Computed values

Cs2KAgF6 (space group Fm-3m); PBE+D4; electronic density of states near the Fermi level (within about 0.2 eV): 1.049 states/eV per atom
Sn3SiC4 (space group P-43m), -1.6% biaxial strain in the (001) plane; SevenNet-l3i5 (machine-learned potential); strain energy per atom: 4.472 meV/atom; average in-plane stress (tensile positive): -3.071 GPa
Ga2NP (space group Pm), -1% biaxial strain in the (100) plane; PBEsol; mean atomic volume: 15 A^3/atom
ScGa2AlO6 (space group R3); SevenNet-l3i5 (machine-learned potential); Hill-averaged shear modulus GH: 84.15 GPa; Hill Young's modulus EH: 220.1 GPa; elastic modulus C11: 335.2 GPa; elastic modulus C12: 156.0 GPa; elastic modulus C13: 111.4 GPa; elastic modulus C33: 298.3 GPa
Li5AlN2Te (space group P4/mmm); PET-OMat-S (machine-learned potential); mean atomic volume: 16 A^3/atom
L12 Pt3Zn (space group Pm-3m); PET-OMAD-S (machine-learned potential); vL (polycrystal): 4.062 km s⁻¹; speed of sound (shear waves, polycrystal): 1.938 km s⁻¹; elastic Debye temperature θD: 266.0 K
YHF (space group F-43m), at 8 GPa; PBE; mean atomic volume: 12 A^3/atom
Nb2MoN3 (space group P-6m2), +3% uniaxial strain along [1-100], other dimensions held; PBE; electronic density of states near the Fermi level (within about 0.4 eV): 0.390 states/eV per atom
Ba2SrTi3O9 (space group Cmmm), -2.4% uniaxial strain along [100]; PBE; strain energy per atom: 6.610 meV/atom; uniaxial stress (+ tensile, − compressive): -6.888 GPa
LaH2F (space group P6/mmm), -3% uniaxial strain along [11-20]; PBEsol; mean transverse normal strain: 0.519 %
WZ indium phosphide; Vashishta (force field); mean atomic volume: 26 A^3/atom [measured: InP (F-43m): volume 25.03 Å³/atom (diffraction)]
NiCu2Be (space group P4/mmm), on the lattice of NiCu2Zn; PBE; average nearest-neighbour interatomic distance: 2.544 Å; Be-site bond length averaged over the 12 nearest neighbours: 2.568 Å
ZnCdBi4O12 (space group Pm), +0.8% biaxial strain in the (100) plane; PBE; strain energy per atom: 0.686 meV/atom; average in-plane stress (tensile positive): 1.176 GPa
TiSnTe4 (space group P2/m), at 4 GPa; PBE; electronic density of states near the Fermi level (within about 0.2 eV): 0.516 states/eV per atom
Ge5Si9 (space group R3m); GFN1-xTB (tight binding) (remark: doubtful: the gap is so narrow that the bands may be inverted); hole conductivity effective mass (directional harmonic mean): 0.271 m_e
CuAu-ordered GaAlN2 (space group P-4m2), -1.5% uniaxial strain along [001]; PBE; calculated lowest direct bandgap: 2.711 eV